DFT results

Formula  Symmetry  Case  measured  Functional  Remark  Result
β-FeSi₂  -  -  volume = 12.54 Å³/atom (diffraction)  LDA  -  average volume per atom 11.9 Å3/atom
gadolinium gallium garnet (Gd₃Ga₅O₁₂)  -  -  -  B3LYP  -  Gd spin magnetic moment m_s 6.89 μB
Ca₁₂Al₁₄O₃₃  #82  r2SCAN-optimized structure  Ca12Al14O33 (I-43d): band gap = 6.5 eV (undoped insulator, to cage conduction band)  evGW0  -  calculated lowest direct bandgap 4.28 eV
Ba₂GdInSe₅  #36  -  -  PBEsol  -  ΔH_f -1.65 eV per atom
γ-Ag2WO4  Fd-3m  -  band gap = 3.21 eV (powder, diffuse reflectance)  B3LYP  -  calculated lowest direct bandgap 3.67 eV
NbF5  C2/m  -  a = 9.627, b = 14.456, c = 5.128 Å (293 K, powder XRD, on the paper's own axes)  PBE0  it relaxed far from the starting structure  cell parameter a 10.426 Å; b-axis length 15.124 Å; lattice parameter c 5.852 Å; unit-cell angle β 91.90 °
tetragonal Mn₂Sb  #129  -  volume = 18.17 Å³/atom (diffraction)  PET-OMat (a learned potential that was trained on PBE), at its own relaxed structure and not DFT's  -  average volume per atom 16.8 Å3/atom
CaPtO₃  #63  -  a = 3.126, b = 9.92, c = 7.351 Å (diffraction, on the paper's own axes)  r2SCAN  -  cell parameter a 3.142 Å; b-axis length 9.892 Å; lattice parameter c 7.350 Å